WSSe (P-6m2) | PBE+D3(BJ) | mass density: 8.656 g/cm³ | mean nearest-neighbour distance: 2.473 angstrom | cell length a: 3.221 angstrom | c lattice constant: 12.59 angstrom | average distance from the W site to its 6 nearest neighbors: 2.473 angstrom
ReTe$_4$W (P$\bar{6}$m2) | rev-vdW-DF2 | mass density: 9.507 g/cm³ | mean nearest-neighbour distance: 2.721 angstrom | cell length a: 3.592 angstrom | c lattice constant: 13.77 angstrom | average distance from the Te site to its 3 nearest neighbors: 2.721 angstrom
CdN2 (I4/mmm) | PBEsol (remark: doubtful) | mass density: 1.354 g/cm³ | mean nearest-neighbour distance: 2.099 angstrom | cell length a: 6.099 angstrom | c lattice constant: 9.259 angstrom | average distance from the Cd site to its 10 nearest neighbors: 4.293 angstrom
GeNiS$_2$ (P$\bar{3}$m1) | PBEsol | mass density: 5.318 g/cm³ | mean nearest-neighbour distance: 2.420 angstrom | cell length a: 3.442 angstrom | c lattice constant: 5.948 angstrom | average distance from the Ge site to its 8 nearest neighbors: 2.712 angstrom
CdNi$_2$O$_4$ (I4$_1$/a) | PBEsol | mass density: 6.442 g/cm³ | mean nearest-neighbour distance: 1.912 angstrom | cell length a: 6.063 angstrom | c lattice constant: 8.241 angstrom | smallest separation between any nickel atom and another atom: 1.874 angstrom
Pb$_5$Si$_3$ (R3m) | PBEsol | mass density: 7.199 g/cm³ | mean nearest-neighbour distance: 2.679 angstrom | cell length a: 4.463 angstrom | c lattice constant: 44.95 angstrom | average distance from the Pb site to its 4 nearest neighbors: 2.801 angstrom
tungsten, (001) in-plane biaxial strain of -1.5% | PBE | mass density: 19.30 g/cm³ | mean nearest-neighbour distance: 2.739 angstrom | shortest center-to-vertex distance in the W coordination polyhedron: 2.739 angstrom | maximum distance from W to its first-shell neighbors: 2.739 angstrom | perpendicular strain ε$_⊥$ along the (001) normal: 1.242 % [measured: unstrained W (bcc, Im-3m): density = 19.3 g/cm³ (wire)]
rutile WO2 (P42/mnm) | PBEsol | mass density: 10.88 g/cm³ | mean nearest-neighbour distance: 1.968 angstrom | cell length a: 4.966 angstrom | c lattice constant: 2.673 angstrom | average distance from the W site to its 6 nearest neighbors: 2.017 angstrom [measured: WO2 (monoclinic, P21/c): density = 10.8 g/cm³ (298 K)]
γ′-tetrairon nitride | PBEsol | mass density: 7.537 g/cm³ [measured: density = 7212 kg/m³ (E2_1 cubic)]
Al$_2$B$_4$N$_5$Sb (Cm) | r²SCAN+rVV10 (remark: doubtful: the cells may differ in a second way, such as a distortion that only some of them made, so their differences needn't come from the stated change) | mass density: 4.062 g/cm³ | mean nearest-neighbour distance: 1.623 angstrom | cell length a: 12.11 angstrom | b-axis lattice constant: 2.695 angstrom | c lattice constant: 8.635 angstrom | β (conventional cell): 123.0 degrees
indium oxychloride (Fddd) | PBE | mass density: 5.493 g/cm³ | mean nearest-neighbour distance: 2.317 angstrom | cell length a: 7.609 angstrom | b-axis lattice constant: 9.594 angstrom | c lattice constant: 11.02 angstrom | average distance from the Cl site to its 2 nearest neighbors: 2.562 angstrom [measured: InOCl (Pmmn): density = 4.64 g/cm³]
O$_6$Sr$_2$TiZr (P4mm) | PBE | mass density: 5.032 g/cm³ | mean nearest-neighbour distance: 2.118 angstrom | cell length a: 4.047 angstrom | c lattice constant: 8.268 angstrom | smallest separation between any titanium atom and another atom: 1.819 angstrom
Rb2PtC2 (P-3m1) | PBE | mass density: 4.762 g/cm³ | mean nearest-neighbour distance: 2.190 angstrom | cell length a: 5.481 angstrom | c lattice constant: 5.228 angstrom | average distance from the Rb site to its 3 nearest neighbors: 3.210 angstrom [measured: a = 5.369, c = 5.224 Å (diffraction)]
MnZn (Pm$\bar{3}$m) | PBE (remark: not the ground state) | mass density: 7.498 g/cm³ | mean nearest-neighbour distance: 2.587 angstrom | cell length a: 2.987 angstrom | average distance from the Zn site to its 8 nearest neighbors: 2.587 angstrom [measured: a = 3.07 Å (diffraction)]
CGe$_2$O$_2$ (I$\bar{4}$m2) | PBE+D3(BJ) | mass density: 5.128 g/cm³ | mean nearest-neighbour distance: 1.854 angstrom | cell length a: 3.139 angstrom | c lattice constant: 12.44 angstrom | average distance from the Ge site to its 4 nearest neighbors: 1.889 angstrom
AlB2 (P6/mmm) | PBEsol | mass density: 3.177 g/cm³ | mean nearest-neighbour distance: 1.948 angstrom | cell length a: 3.001 angstrom | c lattice constant: 3.257 angstrom | average distance from the Al site to its 12 nearest neighbors: 2.378 angstrom [measured: density = 3.19 g/cm³ (hexagonal, X-ray), a = 3.005, c = 3.253 Å (X-ray powder diffraction)]